{"formula": "orthorhombic MgRhZn intermetallic", "sg": "Amm2", "case": "(100) in-plane biaxial strain of +1%", "xc": "DFT (PBEsol)", "calculated VBM–CBM gap [eV]": 0.00}
{"formula": "CuAu-I-type MnPd", "case": "uniaxial strain ε = +1% along [001]", "xc": "HSE06 hybrid DFT", "calculated VBM–CBM gap [eV]": 0.00}
{"formula": "rhombohedral MgCd3Ge2O8", "sg": "R-3m", "xc": "TASK", "calculated VBM–CBM gap [eV]": 2.58}
{"formula": "Hf5Cd", "sg": "P4/mmm", "case": "+2% uniaxial strain along [100]", "xc": "TM", "calculated VBM–CBM gap [eV]": 0.00}
{"formula": "tetragonal ZnCN2", "sg": "I-42d", "case": "-1.5% axial strain along [110] at fixed cross-section", "experiment": "unstrained ZnCN2 (I-42d): band gap = 4.32 eV (indirect gap)", "xc": "r2SCAN+D3(BJ)-ATM", "calculated VBM–CBM gap [eV]": 3.89}
{"formula": "H4PbNCl3", "sg": "R3", "xc": "WC", "calculated VBM–CBM gap [eV]": 2.64}
{"formula": "tetragonal MgLaCu intermetallic", "sg": "P4/nmm", "xc": "r2SCAN meta-GGA", "calculated VBM–CBM gap [eV]": 0.00}
{"formula": "tetragonal Na4Be4AsP3", "sg": "I4mm", "xc": "r2SCAN meta-GGA", "calculated VBM–CBM gap [eV]": 1.91}